At the revPBE+D3(BJ) level, CuMgO2 (P4/mmm, no. 123) shows a density of states within about 0.2 eV of the Fermi energy of 0.178 states/eV per atom and a mean Fermi velocity ⟨v_F⟩ of 6.388 10⁵ m/s. At the GGA-PBE level, an ultrathin sheet of Nb3S4Se2 shows a density of states within about 0.2 eV of the Fermi energy of 0.764 states/eV per atom. At the DFT-LDA level, GaIn2Te2Se (P3m1, no. 156) (biaxially strained by -4.5% in the (0001) plane, cell otherwise fixed) shows a density of states within about 0.2 eV of the Fermi energy of 0.386 states/eV per atom. According to GGA-PBE, Fe2Mn (Fmmm, no. 69) (shear strain of +1.5% between the [001] and [100] directions) has a density of states within about 0.2 eV of the Fermi energy of 1.165 states/eV per atom, a mean Fermi velocity ⟨v_F⟩ of 2.972 10⁵ m/s, a spin polarization near E_F of 48.49 %, a maximum spin magnetic moment on a single atom of 2.147 μB, a strain energy E_s of 1.119 meV per atom and a tangential stress of 2.100 GPa. At the DFT-LDA level, TaScB2 (Pmn21, no. 31) ([010] axis strained uniaxially by +0.75%) shows a density of states within about 0.2 eV of the Fermi energy of 0.524 states/eV per atom. At the LAK level, ordered PtGe0.25Si0.75 (Pm, no. 6) shows a density of states within about 0.2 eV of the Fermi energy of 0.225 states/eV per atom. At the r²SCAN level, TiNbC2 (R-3m) (+3.6% shear strain between [1-100] and [11-20]) shows a density of states within about 0.2 eV of the Fermi energy of 0.303 states/eV per atom, a mean Fermi velocity ⟨v_F⟩ of 6.431 10⁵ m/s, a strain energy E_s of 9.442 meV per atom and a tangential stress of 7.767 GPa. According to r2SCAN+rVV10, SnNbPb2O6 (P4/mmm, no. 123) has a density of states within about 0.2 eV of the Fermi energy of 0.377 states/eV per atom. According to r²SCAN, Ni3RuGe4 (Pm, no. 6) has a density of states within about 0.2 eV of the Fermi energy of 0.252 states/eV per atom. At the DFT-LDA level, MnInO3 (P63/mmc, no. 194) ((0001) in-plane biaxial strain of -0.8%) (remark: not the ground state) shows a density of states within about 0.2 eV of the Fermi energy of 0.182 states/eV per atom, a spin polarization near E_F of 14.40 % and a maximum spin magnetic moment on a single atom of 3.679 μB. When MnInO3 (P63cm) is measured, the ordered moment is 3.25 μB (for Mn, at 1.5 K, by neutron diffraction, on a powder). According to GGA-PBEsol, Ni3Pt3CoMn (P-4m2, no. 115) has a density of states within about 0.2 eV of the Fermi energy of 1.320 states/eV per atom, a spin polarization near E_F of -48.40 % and a maximum spin magnetic moment on a single atom of 3.060 μB. At the DFT-LDA level, MoAsI (P-6m2, no. 187) shows a density of states within about 0.2 eV of the Fermi energy of 0.810 states/eV per atom. According to DFT-LDA, Ba2SbTaO6 (P4/mmm) has a density of states within about 0.2 eV of the Fermi energy of 0.105 states/eV per atom. At the GGA-PBEsol level, AlCuNb2 (Pmmm, no. 47) ((001) in-plane biaxial strain of +1%) shows a density of states within about 0.2 eV of the Fermi energy of 0.674 states/eV per atom, a mean Fermi velocity ⟨v_F⟩ of 3.772 10⁵ m/s, a strain energy E_s of 2.121 meV per atom and a ⟨σ_∥⟩ (tension positive) of 2.254 GPa. According to GGA-PBE, tungsten carbide (WC) (P63mc, no. 186) has a density of states within about 0.2 eV of the Fermi energy of 0.422 states/eV per atom. At the DFT-LDA level, Hg3As2 (Pn-3m) shows a density of states within about 0.2 eV of the Fermi energy of 0.479 states/eV per atom. At the DFT-LDA level, tin(II) sulfide (SnS) (P63/mmc, no. 194) shows a density of states within about 0.2 eV of the Fermi energy of 0.219 states/eV per atom, a mean Fermi velocity ⟨v_F⟩ of 6.867 10⁵ m/s, an energy per atom referenced to the Pnma structure of 118.1 meV per atom, a G_Hill of 24.19 GPa, a Young's modulus (Voigt–Reuss–Hill average) of 63.60 GPa and a Poisson's ratio ν_H in the Hill approximation of 0.315. When SnS (Pnma) is measured, the shear modulus is 23.11 GPa (polycrystal, 97% dense, ultrasonic speeds), the Young's modulus is 39.6 GPa (ultrasonic pulse echo) and the Poisson's ratio is 0.37 (ultrasonic pulse echo). At the r²SCAN level, InBAs2 (R3m, no. 160) shows a density of states within about 0.2 eV of the Fermi energy of 0.069 states/eV per atom. According to GGA-PBE, Sc2PN (P4/mmm, no. 123) has a density of states within about 0.2 eV of the Fermi energy of 0.079 states/eV per atom, a G_Hill of 90.93 GPa, a Young's modulus (Voigt–Reuss–Hill average) of 219.2 GPa, an elastic stiffness coefficient c11 of 240.8 GPa, an elastic stiffness coefficient c12 of 73.10 GPa and an elastic stiffness coefficient c13 of 56.22 GPa. According to GGA-PBE, OsPbBa2O6 (Fm-3m, no. 225) (at 3 GPa) has a density of states within about 0.2 eV of the Fermi energy of 0.491 states/eV per atom, a spin polarization near E_F of 91.20 % and a maximum spin magnetic moment on a single atom of 1.318 μB. At the rev-vdW-DF2 level, Ge2BiGaS5 (P3m1, no. 156) (remark: doubtful: it relaxed to a cell whose proportions differ from the given one's by over 8%) shows a density of states within about 0.2 eV of the Fermi energy of 0.286 states/eV per atom. At the r²SCAN level, Al2Ru3Y (P6/mmm, no. 191) shows a density of states within about 0.2 eV of the Fermi energy of 1.082 states/eV per atom. According to PBE+D3(BJ), Hg2PBr (R3m) has a density of states within about 0.2 eV of the Fermi energy of 0.129 states/eV per atom. At the GFN1-xTB (tight binding) level, TiSSe (P-3m1, no. 164) (remark: doubtful: it relaxed to a cell whose proportions differ from the given one's by over 8%) shows a density of states within about 0.2 eV of the Fermi energy of 0.601 states/eV per atom. According to GGA-PBE, ZnCuCdTe3 (Imm2, no. 44) ([010] axis strained uniaxially by +1%) has a density of states within about 0.2 eV of the Fermi energy of 0.509 states/eV per atom. At the GGA-PBEsol level, CoHfSi (F-43m, no. 216) shows a density of states within about 0.2 eV of the Fermi energy of 1.447 states/eV per atom, a mean Fermi velocity ⟨v_F⟩ of 1.714 10⁵ m/s, a spin polarization near E_F of -24.25 %, a G_Hill of 49.81 GPa, a Young's modulus (Voigt–Reuss–Hill average) of 135.8 GPa and an elastic stiffness coefficient c11 of 264.9 GPa. According to GGA-PBEsol, CuLi4AsF3 (P6/mmm, no. 191) (at 1.5 GPa) has a density of states within about 0.2 eV of the Fermi energy of 0.442 states/eV per atom. According to r²SCAN, MoW6Ta (R-3m, no. 166) has a density of states within about 0.2 eV of the Fermi energy of 0.348 states/eV per atom. According to TPSS, face-centered cubic tin has a density of states within about 0.2 eV of the Fermi energy of 0.541 states/eV per atom, a mean Fermi velocity ⟨v_F⟩ of 14.65 10⁵ m/s and an energy per atom referenced to the P63/mmc structure of -67.48 meV per atom. According to LAK, cubic SrRuO3 (Pm-3m) has a density of states within about 0.2 eV of the Fermi energy of 0.226 states/eV per atom, a spin polarization near E_F of -65.78 % and a maximum spin magnetic moment on a single atom of 1.526 μB. Experimentally, SrRuO3 (perovskite, Pnma) has an ordered moment of 1.4 μB (for Ru, neutron diffraction). At the r²SCAN level, Hg2SSe (Amm2) shows a density of states within about 0.2 eV of the Fermi energy of 0.326 states/eV per atom and a mean Fermi velocity ⟨v_F⟩ of 5.647 10⁵ m/s. At the optB88-vdW level, rock-salt indium(III) nitride (Fm-3m, no. 225) shows a density of states within about 0.2 eV of the Fermi energy of 0.020 states/eV per atom, a G_Hill of 96.17 GPa, a Young's modulus (Voigt–Reuss–Hill average) of 240.8 GPa, an elastic stiffness coefficient c11 of 258.2 GPa, an elastic stiffness coefficient c12 of 113.4 GPa and an elastic stiffness coefficient c44 of 116.3 GPa.